Within PET-MAD, by classical dynamics at 300 K, tetragonal TiNb4Sn2Si [I4/mcm, No. 140] (temperature: 1600) is found to have a linear thermal expansion at 300 K in dynamics under a universal potential of 9.2 10⁻⁶/K.

Within r²SCAN, MgSc3W6N12 [P312] is found to have a shear modulus of 187 GPa and a Young's modulus of 457 GPa.

Within G0W0 from r²SCAN, cubic KCl3 [Pa-3, No. 205] is found to have a computed excess of the least direct gap over the band gap by G0W0, before the exciton of 0.02 eV.

The (001) face of tetragonal ScZrCN [P4/nmm, No. 129] was studied in r²SCAN, where its barrier to splitting gaseous H2 in r2SCAN equals 0.41 eV, its barrier to splitting adsorbed H2 in r2SCAN equals 0.50 eV, its transition-state energy for splitting H2 in r2SCAN equals 0.41 eV, its adsorption energy of whole H2 in r2SCAN equals -0.08 eV and its energy of H2's fragments side by side in r2SCAN equals 0.25 eV.

trigonal Ba3Mg6Bi5Sb [P3m1, No. 156] was studied in derived from a search for surface states (r²SCAN), where its share of the crystal's semilocal gap that the face keeps equals 100 %.

In experiments on Ni3Ga4 (Ia-3d), the volume is 13.27 Å³/atom (diffraction). Within r²SCAN, tetragonal Ni3Ga4 [P4/mmm, No. 123] is found to have a volume of 13.1 Å³ per atom.

Within r²SCAN, the (010) face of orthorhombic AlOF [Pmn21, No. 31] is found to have an ionization energy of 7.53 eV.

Within r²SCAN, rhombohedral Rb5TeCl3 [R3m, No. 160] is found to have a magnetic moment of 0.00 μB per atom.

The (100) face of tetragonal LaCoGe [P4/nmm, No. 129] was studied in PET-MAD, where its transition-state energy for splitting NH3 by a learned potential, which relaxed the structures equals -0.37 eV, its adsorption energy of whole NH3 by a learned potential, which relaxed the structures equals -0.89 eV and its energy of NH3's fragments side by side by a learned potential, which relaxed the structures equals -1.21 eV.

Within r²SCAN, hexagonal CaPtBe [P63/mmc, No. 194] is found to have a volume of 18.8 Å³ per atom.

Ge (top layer: 50 nm, [P] = 2×10¹⁹ cm⁻³, substrate: [Ga] = 1×10¹⁷ cm⁻³, anneal: 10000 s at 525 °C) was studied in VASP (PBE), where its active dopant at the surface equals 1.87 10¹⁹ cm⁻³.

Mg-doped CuAlS2 (10^18 cm⁻³) grown at 450 °C with an anion share of 1 and a Cu share of 0.75 was studied in VASP (PBEsol with hybrid band edges), where its log10 of the holes per cm³ equals 12.68, its log10 of the compensating charge per cm³ equals 17.84 and its supersaturation equals -0.0802 eV.